crystal	symmetry	method	result	lab value
Y4TlS2	Cmcm	r²SCAN, quasi-harmonic to first order	mean linear thermal expansion at 300 K by r2SCAN 10.7 10⁻⁶/K; mean linear thermal expansion from 300 to 1000 K by r2SCAN 11.3 10⁻⁶/K; mean Grüneisen parameter at 300 K by r2SCAN 1.55; thermal pressure coefficient at 300 K by r2SCAN 2.43 MPa/K	-
9R-barium manganese trioxide	-	r²SCAN, quasi-harmonic to first order	mean linear thermal expansion at 300 K by r2SCAN 10.8 10⁻⁶/K; mean linear thermal expansion from 300 to 1000 K by r2SCAN 12.2 10⁻⁶/K; mean Grüneisen parameter at 300 K by r2SCAN 1.51; thermal pressure coefficient at 300 K by r2SCAN 3.79 MPa/K	-
hexagonal Laves phase FeBe2	-	r²SCAN, quasi-harmonic to first order	mean linear thermal expansion at 300 K by r2SCAN 10.1 10⁻⁶/K; mean linear thermal expansion from 300 to 1000 K by r2SCAN 12.9 10⁻⁶/K; mean Grüneisen parameter at 300 K by r2SCAN 1.35; thermal pressure coefficient at 300 K by r2SCAN 4.49 MPa/K	-
FeSi4P4	P1	r²SCAN, quasi-harmonic to first order	mean linear thermal expansion at 300 K by r2SCAN 5.5 10⁻⁶/K; mean linear thermal expansion from 300 to 1000 K by r2SCAN 6.6 10⁻⁶/K; mean Grüneisen parameter at 300 K by r2SCAN 0.94; thermal pressure coefficient at 300 K by r2SCAN 1.94 MPa/K	-
ZrInSn	Cmcm	r²SCAN, quasi-harmonic to first order	mean linear thermal expansion at 300 K by r2SCAN 12.5 10⁻⁶/K; mean linear thermal expansion from 300 to 1000 K by r2SCAN 12.9 10⁻⁶/K; mean Grüneisen parameter at 300 K by r2SCAN 1.84; thermal pressure coefficient at 300 K by r2SCAN 3.28 MPa/K	-
hafnon (hafnium(IV) silicate)	-	r²SCAN, quasi-harmonic to first order	mean linear thermal expansion at 300 K by r2SCAN 2.8 10⁻⁶/K; mean linear thermal expansion from 300 to 1000 K by r2SCAN 3.9 10⁻⁶/K; mean Grüneisen parameter at 300 K by r2SCAN 0.76; thermal pressure coefficient at 300 K by r2SCAN 1.93 MPa/K	linear thermal expansion coefficient 3.6 10⁻⁶/K (298 to 1573 K, XRD)
Ba3In2O6	I4/mmm	r²SCAN, quasi-harmonic to first order	mean linear thermal expansion at 300 K by r2SCAN 13.0 10⁻⁶/K; mean linear thermal expansion from 300 to 1000 K by r2SCAN 14.0 10⁻⁶/K; mean Grüneisen parameter at 300 K by r2SCAN 1.83; thermal pressure coefficient at 300 K by r2SCAN 3.80 MPa/K	-
perovskite lanthanum scandium oxide	-	r²SCAN, quasi-harmonic to first order	mean linear thermal expansion at 300 K by r2SCAN 7.6 10⁻⁶/K; mean linear thermal expansion from 300 to 1000 K by r2SCAN 8.8 10⁻⁶/K; mean Grüneisen parameter at 300 K by r2SCAN 1.48; thermal pressure coefficient at 300 K by r2SCAN 3.74 MPa/K	-
MgRuP	Pnma	r²SCAN, quasi-harmonic to first order	mean linear thermal expansion at 300 K by r2SCAN 9.8 10⁻⁶/K; mean linear thermal expansion from 300 to 1000 K by r2SCAN 10.7 10⁻⁶/K; mean Grüneisen parameter at 300 K by r2SCAN 1.78; thermal pressure coefficient at 300 K by r2SCAN 4.52 MPa/K	-
vanadium(II) selenide	P63/mmc	r²SCAN, quasi-harmonic to first order	mean linear thermal expansion at 300 K by r2SCAN 11.0 10⁻⁶/K; mean linear thermal expansion from 300 to 1000 K by r2SCAN 11.6 10⁻⁶/K; mean Grüneisen parameter at 300 K by r2SCAN 1.30; thermal pressure coefficient at 300 K by r2SCAN 2.72 MPa/K	-
MgGaAlO4	P4122	r²SCAN, quasi-harmonic to first order	mean linear thermal expansion at 300 K by r2SCAN 5.7 10⁻⁶/K; mean linear thermal expansion from 300 to 1000 K by r2SCAN 7.6 10⁻⁶/K; mean Grüneisen parameter at 300 K by r2SCAN 1.16; thermal pressure coefficient at 300 K by r2SCAN 3.41 MPa/K	-
epsilon-Cu3Sn	Pmmn	r²SCAN, quasi-harmonic to first order	mean linear thermal expansion at 300 K by r2SCAN 19.3 10⁻⁶/K; mean Grüneisen parameter at 300 K by r2SCAN 2.43; thermal pressure coefficient at 300 K by r2SCAN 6.92 MPa/K	linear thermal expansion coefficient 19 10⁻⁶/K (orthorhombic Cu3Ti type)
olivine-type NaHoGeO4	-	r²SCAN, quasi-harmonic to first order	mean linear thermal expansion at 300 K by r2SCAN 8.5 10⁻⁶/K; mean linear thermal expansion from 300 to 1000 K by r2SCAN 9.8 10⁻⁶/K; mean Grüneisen parameter at 300 K by r2SCAN 1.06; thermal pressure coefficient at 300 K by r2SCAN 2.48 MPa/K	-